* Ga$_4$AlAs$_5$ [R3m], substitutional tin impurity at the gallium site (site 1 of 4), 1-in-12 replacement: PBE unit-cell parameter a 4.118 Å, lattice parameter c 50.15 Å, average of the 4 shortest interatomic distances from the doping site 2.673 Å, volumetric strain based on volume per atom 2.642 %
* hexagonal Na$_3$Sb [P6$_3$/mmc]: r²SCAN unit-cell parameter a 5.332 Å, lattice parameter c 9.489 Å [measured: a = 5.366, c = 9.515 Å (hexagonal)]
* BeAlB [F-43m]: PBEsol DOS near E$_F$ (about ±0.2 eV) 0.037 states/eV per atom
* YSc$_2$N$_3$ [P-3m1], neutral vacant scandium site, supercell of 24 atoms: PBEsol DOS near E$_F$ (about ±0.4 eV) 0.357 states/eV per atom
* Mo$_2$SSe$_3$ [P3m1], substitutional chlorine impurity at the sulfur site, 1-in-4 replacement: MACE-MPA-0+D3(BJ) (machine-learned potential) substitutional energy 0.4 eV
* α-MoSi$_2$, (001)-oriented surface, film thickness 15.7 Å: PBE average nearest-neighbor distance 2.572 Å, distance between the top and bottom atomic planes of the slab 14.21 Å, closest atom–atom distance 2.514 Å
* Ta$_3$W$_3$N$_4$ [P4mm], substitutional oxygen impurity at the nitrogen site (site 4 of 4), with 25% oxygen: LDA DOS near E$_F$ (about ±0.4 eV) 0.340 states/eV per atom
* rock-salt ZrN, (001)-oriented surface, film thickness 11.4 Å: PET-MAD-S 1.6 (machine-learned potential) surface energy σ 1.4 J m⁻²
* Ge3ZnO4 [Cmmm]: MACE-MPA-0 (machine-learned potential) average volume per atom 13 Å³ per atom
* SnSSe [C2/m]: r²SCAN+D3(BJ) unit-cell parameter a 13.77 Å, unit-cell edge length b 3.747 Å, lattice parameter c 6.472 Å, crystal density 5.156 g/cc, average nearest-neighbor distance 2.614 Å, β (conventional cell) 117.6 degrees
* BiSbTe$_3$ [C2/m], free-standing 2D crystal, 2 layers thick: HSE06 electron affinity χ 4.2 eV
* rock-salt NiO, (001)-oriented surface, film thickness 10.2 Å: PBEsol (remark: doubtful) average nearest-neighbor distance 1.971 Å, distance between the top and bottom atomic planes of the slab 8.509 Å, closest atom–atom distance 1.904 Å
* Cu2Sb-type MnAlGe [P4/nmm]: LDA DOS near E$_F$ (about ±0.2 eV) 0.636 states/eV per atom, spin polarization around the Fermi energy -58.18 %, largest atomic spin magnetic moment 1.676 Bohr magnetons [measured: ordered moment 1.4 μB (powder, for Mn, neutron diffraction)]
* LaY$_3$O$_6$ [Cm], (010)-oriented surface, film thickness 5.5 Å: PBE ionization potential (IP) 3.8 eV
* Cu$_2$WP$_2$Cl$_2$, substitutional tantalum impurity at the tungsten site in a sheet, 1-in-4 replacement: PW91 (remark: doubtful) electron affinity χ 4.3 eV
* Pb3SSeTe [Imm2, #44]: PBE lowest optical-branch frequency at the BZ center (negative for an imaginary mode) -66.03 cm-1
* Ta$_4$InTe$_4$Se$_4$ [F-43m]: r²SCAN average volume per atom 26 Å³ per atom
* TaTiAl8 [P2/m], (110) surface, 5.1 Å film: r²SCAN theoretical band gap 0.0 eV
* Ge4Si [C2/m], (100) surface, 11.4 Å film, hydrogen-capped: PBE (remark: doubtful: the cell's symmetry or starting geometry may have kept it from a lower structure) ionization potential (IP) 4.5 eV
* PbCdSeTe [R3m]: PBEsol G$_H$ 21.80 GPa, Hill Young's modulus E$_H$ 57.85 GPa, elastic stiffness constant C$_{11}$ 83.63 GPa, elastic stiffness constant C$_{12}$ 40.43 GPa, elastic stiffness constant C$_{13}$ 44.23 GPa
* CoCu [P-3m1], (10-10)-oriented surface, film thickness 6.4 Å: PBEsol magnetic moment per atom 0.8 μB/atom
* HfVSe$_4$ [P2/m], free-standing 2D crystal, 2 layers thick: PBE+D3(BJ) DOS near E$_F$ (about ±0.2 eV) 0.442 states/eV per atom, spin polarization around the Fermi energy 76.09 %, largest atomic spin magnetic moment 1.187 Bohr magnetons
* r-TiAl$_2$, (001)-oriented surface, film thickness 6.0 Å: PBE DOS near E$_F$ (about ±0.2 eV) 0.444 states/eV per atom
* Mg3O2Se [P-3m1], (11-20) surface, 9.9 Å film: PBE average nearest-neighbor distance 2.124 Å, distance between the top and bottom atomic planes of the slab 10.10 Å, closest atom–atom distance 2.012 Å
* SnGeSe$_2$ [Pmc2$_1$], free-standing 2D crystal, thickness 1 layer: rSCAN (remark: doubtful: it includes the strain energy of another functional's geometry) formation energy -0.2 eV per atom
* alpha-YAl$_3$: rev-vdW-DF2 DOS near E$_F$ (about ±0.4 eV) 0.332 states/eV per atom
* MnSe [R-3m], neutral Mn vacancy, 28-atom cell, Mn-rich: PET-OMat-S (machine-learned potential) formation energy -0.4 eV
* SrGa$_2$Al$_2$ [Imm2], neutral gallium interstitial, 25-atom cell, chemical potentials of the pure elements: PBEsol (remark: doubtful) formation energy 2.1 eV
* ZrSSe [P3m1], substitutional iodine impurity at the selenium site, 1-in-9 replacement: PBE+D3(BJ) unit-cell parameter a 3.685 Å, lattice parameter c 5.979 Å, average of the 3 shortest interatomic distances from the doping site 2.965 Å, volumetric strain based on volume per atom 1.506 %
* YScInN$_3$ [I4mm], substitutional silicon impurity at the nitrogen site (next to 4 In, 1 Sc and 1 Y), 1-in-15 replacement: r²SCAN+D3(BJ) net spin magnetization integrated over the cell 1 Bohr magnetons, largest atomic spin magnetic moment 0.274 Bohr magnetons
* InCu$_3$O$_2$ [R-3m], (0001)-oriented surface, film thickness 13.0 Å: PBE ionization potential (IP) 4.2 eV
* Sr2OS [R-3m], (11-20) surface, 4.0 Å film: PBE average nearest-neighbor distance 2.452 Å, distance between the top and bottom atomic planes of the slab 2.508 Å, closest atom–atom distance 2.313 Å